Computed values

compound; symmetry; system; method; remark; result; expt.
VCo3P3; Pbam; no spin; r2SCAN+rVV10; -; "calculated density 6.40 g/cm3; energy of cohesion 4.90 eV per atom; N(EF) 0.887 per eV per atom"; -
Y2RuO5(O2); P-1; -; r2SCAN+rVV10; -; "calculated density 5.26 g/cm3; decomposition energy (negative if stable) 41 meV/atom; energy of cohesion 5.91 eV per atom"; -
Sc2FeTe4; P2/m; -; r2SCAN+rVV10; -; volume 27.6 Å³ per atom; -
Mn4SiO10; P-421m; -; r2SCAN+U; -; formation energy per atom -2.06 eV per atom; -
RuCu2Te3; Pm; -; r2SCAN+rVV10; -; "calculated density 8.11 g/cm3; decomposition energy (negative if stable) 65 meV/atom; energy of cohesion 3.92 eV per atom; N(EF) 0.24 per eV per atom"; -
SnInSiSb; P1; -; r2SCAN+rVV10; -; net magnetic moment μ 0.00 μB per atom; -
CrLiTe2; Fd-3m; -; r2SCAN+rVV10; -; volume 23.2 Å³ per atom; -
IrIn2O5; P21/c; -; r2SCAN; -; volume 11.7 Å³ per atom; -
Mn2AsTe; P-6m2; -; r2SCAN; the crystal is unstable; negative of the reaction energy for F2 uptake 8.28 eV per molecule; -
MoMn4OsZn2C; Pmmm; -; r2SCAN with spin-orbit coupling, self-consistent; -; "self-consistent r2SCAN magnetocrystalline anisotropy constant K 5.25 MJ/m³; MCA energy per magnetic atom calculated self-consistently with r²SCAN 0.895 meV"; -
FeB; Cmcm; -; PBEsol; the magnetic order is undecided; "maximum atomic magnetic moment μ_max 1.14 Bohr magnetons; saturation magnetization 0.84 T; Fermi-level spin polarization magnitude 55 %; magnetic energy difference ΔE = E_other − EFM (lowest-energy other order) 0.0 meV per magnetic atom"; FeB (Pnma): ordered moment 1.1 μB (for Fe, 4 K, magnetisation), saturation moment per atom 0.56 μB (extrapolated to 0 K)
CrIn2Te6; P1; -; r2SCAN+rVV10; the magnetic order is undecided; net magnetic moment μ 0.08 μB per atom; -